First-principles data

Co2CrGe Heusler alloy, double counting: fixed, bands: pbesol, kelvin: 600 by PBEsol+DMFT at 600 K with a fixed double counting => smaller of the magnetic-ion shares of the valence and conduction band edge states in DMFT, taken as 0 when no gap exists or a wide band sets it 0.00 %
BaCa2(AsO4)2 (R-3) by r2SCAN meta-GGA => D_calc 4.68 g/cm3, decomposition energy ΔEd (compound minus competing phases) 19 meV/atom, cohesion energy 5.15 eV per atom
gallium tantalate (Pnc2, orthorhombic), spin polarization neglected by r2SCAN meta-GGA => formation energy from the elements -2.7 eV per atom
aluminium titanate (Pnna, orthorhombic) by r2SCAN meta-GGA => D_calc 4.08 g/cm3, cohesion energy 6.46 eV per atom; vs experiment: Al2TiO5 (Cmcm): density = 3.702 g/cm³
Li2FeF4 (Fdd2) by r²SCAN+U => magnetic moment per atom 0.0 μ_B/atom
Cu2 F1 Nb1 O4 (C2, monoclinic) by r2SCAN meta-GGA => formation energy from the elements -1.9 eV per atom
Ni2SiO4 (Pmma) by r²SCAN+U => magnetic moment per atom 0.0 μ_B/atom
Pt2In2Te5 (P3m1) by r²SCAN+rVV10 => volume per atom 28 Å³ per atom
cadmium selenide (P4_2/mnm, tetragonal) by r²SCAN+rVV10 => volume per atom 30 Å³ per atom; vs experiment: CdSe (P63mc): volume = 28.05 Å³/atom (diffraction)
Cl2 Cs2 I4 Pt1 (C2/m, monoclinic) by the RPA on the volume (on r²SCAN's orbitals) => RPA equilibrium volume 37.70 Å³ per atom
B1 Mn1 O4 Sb1(102) slab (Pnma, orthorhombic) by r²SCAN+U => surface energy 0.6 J/m2
Cr4 Sb5 V1 (P6_3/mmc, hexagonal) by r2SCAN meta-GGA => largest site-resolved magnetic moment 3.26 μ_B, magnetic polarization J 0.00 T, spin polarization ratio at the Fermi energy (absolute value) 0.00 %, energy advantage of parallel spin alignment over the best alternative arrangement -99 meV per magnetic atom